orthorhombic BaSnS3 (barium tin sulfide) (Pnma), (001) facet, film 21.8 angstroms in thickness | r2SCAN | ionisation energy 4.96 eV
D019 Fe3Ga (P63/mmc) | PBEsol+DMFT | largest local d moment surviving at long times in the paramagnet 1.470 μ_B | largest instantaneous d-shell magnetic moment 2.184 μ_B | effective mass enhancement 3.833
HfZrCS (R3m), (11-20) surface, 5.0 Å film | HSE06 (remark: doubtful: it includes the strain energy of another functional's geometry) | surface energy 2.42 J m-2
orthorhombic Ag2FeSnS4 (silver iron tin sulfide) (Pmn21) | PET-OMat-S (machine-learned potential) (remark: not the ground state) | formation energy per atom -0.26 eV atom⁻¹ [observed: Ag2FeSnS4 (I-42m): formation enthalpy -0.4278 eV/atom (298 K, solid-state EMF)]
tetragonal Pt-Au-Ga compound Pt6AuGa (P4/mmm), substitutional Ag on the Au site, 1 of 4 replaced | r²SCAN+SOC | electronic DOS in a window of about ±0.4 eV centered on the Fermi energy 0.808 states/eV per atom
Au2Cu, (001) film, about 11 Å thick | r2SCAN (remark: doubtful) | E_vac − E_F 4.99 eV
tetragonal IrLaPRhSn(100) surface (P4/nmm), film 6.2 angstroms in thickness | PBEsol | E_vac − E_F 4.00 eV
trigonal ordered In0.875Ga0.125Se0.625S0.375 (P3m1) | r²SCAN+D3(BJ) | lattice parameter along the a axis 3.927 angstrom | c 33.28 angstrom
monoclinic AsBiSb2Sc4 (P2/m), neutral Sb vacancy (site 2 of 2), 32 atoms per supercell, pure elements as reference | PET-OMAD-S (machine-learned potential) | ΔE_f 3.05 eV
Hg5Se3Te2 (Cm), Bi substituting for Hg (site 3 of 3), 1 in 15 | HSE06 | calculated maximum gap around the Fermi energy 0.306 eV | calculated HOMO-LUMO gap 0.000 eV
BaMnRhP2 (I-4m2) | PBEsol | formation energy per atom -0.97 eV atom⁻¹
triclinic S5Se3 (P1) | r²SCAN+D3(BJ) | CBM effective mass 0.67 m_0
orthorhombic AsAu2RbS4(010) surface (I222), film 11.8 angstroms in thickness | GAM | surface energy 0.09 J m-2
orthorhombic Ca-Zn-Al compound CaZnAl (Imm2) | PBEsol | bulk modulus B_0 54 GPa
hexagonal manganese monogermanide(10-11) surface (P6/mmm), film 10.8 angstroms in thickness | r²SCAN+rVV10 | E_vac − E_F 4.69 eV
FeAlGe (P4/nmm), (001) surface, 21.9 Å film | r2SCAN | electronic DOS in a window of about ±0.2 eV centered on the Fermi energy 0.497 states/eV per atom
tetragonal MnNiN2 (manganese nickel nitride) (I-42d), substitutional Fe on the Ni site, 1 of 8 replaced | r2SCAN | substitutional energy -0.35 eV
HfS2 (R-3m), sheet, 3 layers | MGGAC | E_vac − E_CBM 5.29 eV
hexagonal AlHPRb(11-20) surface (P63mc), film 7.9 angstroms in thickness | r2SCAN | ionisation energy 3.68 eV
monoclinic ordered Hf0.25Zr0.75Si2 (Cm) | PET-OMAD-S (machine-learned potential) | formation energy per atom -0.74 eV atom⁻¹
monoclinic HfMoSb4 (hafnium molybdenum antimonide) (Cm), (010) facet, film 3.6 angstroms in thickness | r2SCAN | surface energy 0.95 J m-2
orthorhombic Fe3O3S2Sr2 (Pbam), neutral O vacancy (6-fold site), 40 atoms per supercell, pure elements as reference | r2SCAN (remark: doubtful: it includes the strain energy of another functional's geometry) | ΔE_f 4.30 eV
tetragonal Ti-V-Mo compound Ti2VMo5 (I4/mmm) | optB88-vdW | electronic DOS in a window of about ±0.4 eV centered on the Fermi energy 1.033 states/eV per atom
cubic Sc-Ni-Ga compound ScNi4Ga (F-43m), substitutional Mn on the Ni site, 1 of 16 replaced | OFR2 | electronic DOS in a window of about ±0.4 eV centered on the Fermi energy 0.743 states/eV per atom | spin polarization ratio near the Fermi energy -0.59 % | total magnetic moment per cell 3.596 μ_B | maximum local spin moment 2.984 μ_B
tetragonal NaAuC2 (sodium gold carbide) (P4/mmm) | r2SCAN | bulk modulus B_0 52 GPa
monoclinic TaIrO4 (tantalum iridium oxide) (C2/m) | PBEsol (remark: doubtful) | hole effective mass m_h* harmonically averaged over directions 0.586 m_0
tetragonal tantalum arsenide (I41md), substitutional Pb on the Ta site, 1 of 18 replaced | PBEsol | substitutional energy 4.65 eV
monoclinic WAlO4 (tungsten aluminum oxide) (P21/c) | r2SCAN | V/N 10.1 A^3/atom [observed: WAlO4 (C2/m): volume 9.78 Å³/atom (diffraction)]
tetragonal BLaNPt(100) surface (P4/nmm), film 5.7 angstroms in thickness | HSE06 | E_vac − E_F 2.89 eV
trigonal HfZr2PtTe8 (hafnium zirconium platinum telluride) (P3m1) | optB88-vdW | electronic DOS in a window of about ±0.4 eV centered on the Fermi energy 0.286 states/eV per atom
SrZrSe3 (Pnma), (010) surface, 7.9 Å film | HISS (remark: doubtful: it includes the strain energy of another functional's geometry) | surface energy 0.58 J m-2
rhombohedral calcium iridate(0001) surface (R-3), film 9.7 angstroms in thickness | r2SCAN | surface energy 0.66 J m-2